## GaAl3Eu in I4mm, tetragonal
PET-OMat-S (machine-learned potential) results
cell volume per atom: 20.8 Å^3/atom

## A15 Nb3Sb
r²SCAN results
cell volume per atom: 18.4 Å^3/atom
experiment: volume = 18.24 Å³/atom (diffraction)

## wurtzite aluminum monophosphide
r²SCAN results
cell volume per atom: 20.6 Å^3/atom

## PbSO3 in P21/m
LDA results
cell volume per atom: 13.8 Å^3/atom
experiment: volume = 14.77 Å³/atom (diffraction)

## MgZn2SeTe2 in Imm2
PBEsol results
cell volume per atom: 27.5 Å^3/atom

## Ta2ScYO8 in P2, monoclinic
TPSS results
cell volume per atom: 12.4 Å^3/atom

## Al4GaInN6 in Cm, monoclinic
PET-OMAD-S+D3(BJ) (machine-learned potential) results
cell volume per atom: 11.2 Å^3/atom

## Hf3ZrSi4C8 in Cm
PET-MAD-S 1.6 (machine-learned potential) results
cell volume per atom: 12.7 Å^3/atom

## cubic zinc monosulfide
PET-MAD-S 1.6+D3(BJ) (machine-learned potential) results
cell volume per atom: 19.3 Å^3/atom
experiment: volume = 19.78 Å³/atom (diffraction)

## ZrScN2 in P4/mmm
MACE-MPA-0 (machine-learned potential) results
cell volume per atom: 11.8 Å^3/atom

## BiCuOTe in P4/nmm, tetragonal
PBE results
cell volume per atom: 20.1 Å^3/atom

## Ga4TeSeS2 in Cm, monoclinic
MACE-MPA-0+D3(BJ) (machine-learned potential) results
cell volume per atom: 24.2 Å^3/atom

## molybdenum tetraphosphide in C2/c, monoclinic
MACE-MPA-0 (machine-learned potential) results
cell volume per atom: 16.0 Å^3/atom

## GaIn5Sb3As3 in Cm, monoclinic
PBEsol results
cell volume per atom: 30.4 Å^3/atom

## TlGaSe2 in I4/mcm
PBE results
cell volume per atom: 27.6 Å^3/atom
experiment: volume = 26.01 Å³/atom (diffraction)

## LaSO in Cmce, orthorhombic
PBEsol results
cell volume per atom: 18.9 Å^3/atom
experiment: volume = 19.43 Å³/atom (diffraction)